DFT results

r²SCAN run on pre-perovskite PbTiO3 (space group I4/m) finished: computed minimum direct band gap = 2.753 eV
WC run on B1 cadmium oxide (remark: doubtful) finished: near-Fermi-level density of states (DOS, window half-width ≈ 0.2 eV) = 0.043 states/eV per atom
LDA run on PbCd4S5 (space group I4/mmm) finished: near-Fermi-level density of states (DOS, window half-width ≈ 0.2 eV) = 0.097 states/eV per atom
MACE-MPA-0 (machine-learned potential) run on Pb2SnTiO6 (space group P4mm) finished: stiffness matrix element C11 = 223.4 GPa, stiffness matrix element C12 = 62.82 GPa, stiffness matrix element C13 = 67.90 GPa, stiffness matrix element C33 = 70.34 GPa, stiffness matrix element C44 = -41.77 GPa
r²SCAN run on CuPt-ordered In0.5Ga0.5Sb finished: atomic volume = 32.1 A^3/atom
MS2 run on hexagonal lanthanum oxide, (0001)-plane biaxial strain: -2.4% finished: lowest zone-center optical phonon frequency (negative if imaginary) = 101.0 1/cm
r²SCAN run on SnMoS4 (space group Cmmm, #65), at a pressure of 1 GPa finished: longest S–X distance (X = first-shell neighbor) = 2.892 angstrom, ΔV/V_0 = -1.071 %
GGA-PBE run on cesium hexachlororhenate (Cs2ReCl6) (space group Fm-3m, #225) finished: computed bandgap = 1.23 eV
GGA-PBE run on B2 ScRu (space group Pm-3m), +3% uniaxial strain along [110], other dimensions held finished: near-Fermi-level density of states (DOS, window half-width ≈ 0.2 eV) = 0.979 states/eV per atom, mean magnitude of the group velocity on the Fermi surface = 4.935 10⁵ m/s, strain energy per atom = 9.358 meV per atom, axial stress under uniaxial loading (tensile positive) = 5.774 GPa
HSE06@PBE run on gallium oxychloride (GaOCl), nanosheet finished: computed minimum direct band gap = 2.771 eV
HSEsol run on strontium titanate (SrTiO3) (space group R3m, #160) finished: computed bandgap = 3.36 eV; vs lab value: SrTiO3 (Pm-3m): band gap = 3.24 eV (powder, diffuse reflectance)
PBE+rVV10L run on ReW3S4Se4 (space group P3m1, #156), (0001)-plane biaxial strain: +2% finished: near-Fermi-level density of states (DOS, window half-width ≈ 0.4 eV) = 0.257 states/eV per atom
HSE06@PBE run on SnGe5Se2Te4 (space group Cm), +2% uniaxial strain along [001], other dimensions held finished: computed minimum direct band gap = 0.925 eV
rVV10 run on RuTiPb2O6 (space group P4/mmm, #123) finished: near-Fermi-level density of states (DOS, window half-width ≈ 0.2 eV) = 0.354 states/eV per atom, spin polarization P close to the Fermi level = 20.57 %
MACE-MPA-0 (machine-learned potential) run on MoW2O9 (space group Cmmm, #65), (001)-plane biaxial strain: -0.5% finished: atomic volume = 15.5 A^3/atom
LDA run on ordered Ga0.5Al0.5Sb (space group P-4m2, #115) finished: atomic volume = 28.3 A^3/atom
LAK run on Ga3Te2S (space group P-3m1, #164) (remark: doubtful) finished: near-Fermi-level density of states (DOS, window half-width ≈ 0.2 eV) = 0.402 states/eV per atom
HSE06@PBE run on zinc metastannate (ZnSnO3) (space group C2/m, #12), applied [100]–[010] shear of +2.25% finished: computed bandgap = 2.33 eV; vs lab value: unstrained ZnSnO3 (R-3): optical gap = 3.7 eV (at an unstated temperature, by optical absorption)
GGA-PBEsol run on Nb2TaSrO6 (space group Amm2, #38), (100)-plane biaxial strain: -1% finished: near-Fermi-level density of states (DOS, window half-width ≈ 0.2 eV) = 0.391 states/eV per atom
RPBE+U run on delafossite-type copper tantalum nitride, (10-10)-plane biaxial strain: -1.6% (remark: doubtful) finished: electron band mass = 0.41 m_0
GGA-PBEsol run on ZnCd2Te3 (space group Imm2, #44), +0.75% strain applied along the [001] axis finished: longest Zn–X distance (X = first-shell neighbor) = 2.660 angstrom, mean transverse normal strain = -0.293 %
GGA-PBEsol run on CdPbSeTe (space group R3m, #160) finished: atomic volume = 27.6 A^3/atom
rSCAN run on Pt4ZrBa (space group F-43m, #216) (remark: doubtful) finished: near-Fermi-level density of states (DOS, window half-width ≈ 0.2 eV) = 0.389 states/eV per atom
GGA-PBEsol run on ferroelectric LiTaO3 (space group R3c) finished: cell parameter a = 5.140 angstrom, unit-cell parameter c = 13.77 angstrom, crystal density = 7.460 g/cm³, ⟨d_NN⟩ = 1.940 angstrom; vs lab value: a = 5.15, c = 13.756 Å (298 K, powder XRD), density = 7.451 g/cm³ (trigonal, 293 K)
RPBE run on ZnBe5 (space group P6/mmm, #191), with the lattice vectors of Be5Sc finished: near-Fermi-level density of states (DOS, window half-width ≈ 0.2 eV) = 0.220 states/eV per atom
r²SCAN run on D023 zirconium trialuminide (space group I4/mmm, #139), at a pressure of 2 GPa finished: near-Fermi-level density of states (DOS, window half-width ≈ 0.2 eV) = 0.247 states/eV per atom, melting temperature = 2005 K; vs lab value: ZrAl3 (I4/mmm) at ambient pressure: melting point = 1580 °C
GGA-PBE run on Al2TiLa3O9 (space group P4/mmm, #123) (remark: doubtful) finished: net magnetic moment μ = 0.04 Bohr magnetons per atom
r²SCAN run on Zn2HgSeTe2 (space group P3m1, #156), at a pressure of 6 GPa finished: computed minimum direct band gap = 0.319 eV
r²SCAN run on zinc-blende BeS (space group F-43m) finished: atomic volume = 14.5 A^3/atom
SevenNet-0 (machine-learned potential) run on Mo6C5 (space group C2/m, #12) finished: atomic volume = 11.3 A^3/atom
rev-vdW-DF2 run on GeBiSbTe4 (space group R3m, #160), (0001) plane strained biaxially by -1.5%, remaining dimensions unchanged finished: ⟨d_NN⟩ = 3.003 angstrom, shortest center-to-vertex distance in the Bi coordination polyhedron = 3.076 angstrom, longest Bi–X distance (X = first-shell neighbor) = 3.201 angstrom
GGA-PBEsol run on ZrTaTi2Si4 (space group Pmm2), at 3 GPa finished: longest Ta–X distance (X = first-shell neighbor) = 2.959 angstrom, ΔV/V_0 = -2.800 %